Computed values

- CsMnBr3 (P63/mmc): BLYP lattice constant a 8.078 Å, lattice constant c 6.719 Å; vs measured: a = 7.609 Å (CsNiCl3 type)
- Y2Mo4O15 (P21/c): DFT (PBE) volume 16.8 Å³ per atom; vs measured: volume 15.79 Å³/atom (293 K, diffraction)
- rock-salt EuSe (Fm-3m): hybrid DFT (HSE06) calculated band gap 0.95 eV; vs measured: band gap 1.8 eV (NaCl structure, 4f7 to 4f6(5d6s)1 gap)
- ScCl3 (R-3): DFT (PBEsol) formation energy -2.21 eV per atom; vs measured: formation enthalpy -925.1 kJ/mol (298 K)